DFT results

formula, symmetry, system, method, remark, result, experiment
NiHfGeSi, No. 31, -, AM05, -, calculated electronic band gap 0.00 eV, -
InLu₄LiS₈, No. 216, -, DFT-HSE06, -, calculated electronic band gap 1.80 eV, -
ilmenite-type SnMnO₃, No. 148, [11̄00] axis strained uniaxially by +1.5%, rigid-ion Morse (force field), -, energy relative to the unstrained structure 1.705 meV per atom; tension-positive uniaxial stress 2.988 GPa, -
HgZn3S2Te2, P3m1, -, DFT-PBEsol, -, lattice constant a 4.094 Å; lattice parameter c 13.74 Å; volumetric mass density 5.961 g/cm^3; avg. NN distance r_NN 2.459 Å, -
2H-SiC, No. 186, "+1.5% (0001) biaxial strain, out-of-plane dimension fixed", DFT-PBEsol, without LO-TO splitting, ω_max(Γ) 811 cm^-1, "unstrained SiC (3-layer polytype, F-43m): highest zone-centre phonon = 795 cm⁻¹ (Raman)"
ordered AlAs₀.₂₅Sb₀.₇₅, No. 8, "+1.5% (010) biaxial strain, out-of-plane dimension fixed", PET-OMat-S (machine-learned potential), -, energy relative to the unstrained structure 4.840 meV per atom; mean in-plane normal stress in the tension-positive convention 1.780 GPa, -
In4AlP4As, Cm, -, SevenNet-0 (machine-learned potential), -, heat of formation -0.29 eV/atom, -
Ni₆Ge₂P, No. 189, under biaxial strain of +2% in the (0001) plane, DFT (LDA), -, average DOS within approximately ±0.2 eV of the Fermi level 0.208 states/eV per atom; energy relative to the unstrained structure 3.396 meV per atom; mean in-plane normal stress in the tension-positive convention 2.171 GPa, -
Li2CuAl3O6, C2/m, -, DFT-PBE, -, heat of formation -2.40 eV/atom, -
TaNbN2, Amm2, -, MACE-MPA-0 (machine-learned potential), -, G_Hill 176.7 GPa; VRH Young's modulus 452.2 GPa; ν (Hill average) 0.280; polycrystalline longitudinal sound velocity 7.074 km/s; transverse acoustic velocity v_T in polycrystalline form 3.910 km/s; θ_D from the mean sound velocity 586.0 K, -
ordered Sn₀.₂₅Ge₀.₇₅Se₀.₇₅Te₀.₂₅, No. 6, -, rev-vdW-DF2, -, atomic volume 25.7 Å³/atom, -
ordered Na₀.₅Li₀.₅I₃O₈, No. 81, under biaxial strain of +0.8% in the (100) plane, DFT-PBE, -, lattice parameter c 6.078 Å, -
spinel In₂CdO₄, No. 227, -, DFT-r2SCAN, doubtful: it includes the strain energy of another functional's geometry, heat of formation -1.71 eV/atom, -
Sn6SSe3Te2, C2/m, +1.2% biaxial strain in the (001) plane, DFT-r2SCAN, -, atomic volume 28.9 Å³/atom, -
pyrite-type Bi₂Pt, -, -, DFT-PBE, -, heat of formation -0.23 eV/atom, -
Ca2TiSiO6, P4/mmm, P4/mmm order with 33% unlike pairs, PET-OMAD-S (machine-learned potential), -, atomic volume 10.3 Å³/atom, Ca2TiSiO6 (Fm-3m): volume = 10.17 Å³/atom (diffraction)
ordered Sn₀.₂₅Si₀.₇₅, No. 156, -, PET-MAD-S 1.6 (machine-learned potential), without LO-TO splitting, ω_max(Γ) 468 cm^-1, -
InS, -, "two-dimensional structure, strained +0.5% along both in-plane axes", rSCAN, -, electron affinity (EA) 3.71 eV, -
TaSi₅C₃Ge₃, No. 6, -, PET-OMat-S (machine-learned potential), -, heat of formation 0.31 eV/atom, -
Sn₂ZrSr₃O₉, No. 65, under biaxial strain of -2% in the (010) plane, SCAN, -, effective mass of electrons 0.34 m0, -
zinc-blende SiGe, F-43m, -, LAK, -, atomic volume 22.2 Å³/atom, -
InAuS₂, No. 156, -, DFT-r2SCAN, -, average DOS within approximately ±0.2 eV of the Fermi level 0.167 states/eV per atom; mean Fermi velocity ⟨v_F⟩ 3.736 10⁵ m/s, -
ordered In₀.₂₅Ga₀.₇₅P, No. 160, -, DFT-PBE, -, hole conductivity effective mass (directional harmonic mean) 0.204 m0, -
ordered CdIn₀.₅Al₁.₅O₄, No. 8, under biaxial strain of +3% in the (001) plane, DFT-PBEsol, doubtful, hole conductivity effective mass (directional harmonic mean) 2.554 m0, -
Co₂Hf, No. 227, -, DFT (LDA), -, average DOS within approximately ±0.2 eV of the Fermi level 1.264 states/eV per atom, -
ZnCu₂SiO₄, No. 164, -, RPBE, -, calculated electronic band gap 0.00 eV, -
Cs2AgGaCl6, P-3m1, +0.8% uniaxial strain along [0001], PW91, -, calculated E_g^dir 2.392 eV, -
Ti₂MnCdO₆, No. 148, "R3̄-type order, 100% pairs of dissimilar atoms", RPBE, -, maximum local spin moment 4.484 μB; configurational energy (R3 ordering taken as zero) 3.506 meV per atom, -
NbW2Mo, P2/m, +1% biaxial strain in the (001) plane, DFT-r2SCAN, -, atomic volume 16.5 Å³/atom, -
ThTc2Si2, I4/mmm, +1.6% biaxial strain in the (001) plane, DFT-r2SCAN, -, strain along the (001) plane normal -2.039 %, -
TaGaAs₂Br₂, No. 6, P = 1.5 GPa, PBE+D3(BJ), -, atomic volume 22.0 Å³/atom, -
ScAl2BN4, P3m1, -, DFT (LDA), -, hole conductivity effective mass (directional harmonic mean) 0.978 m0, -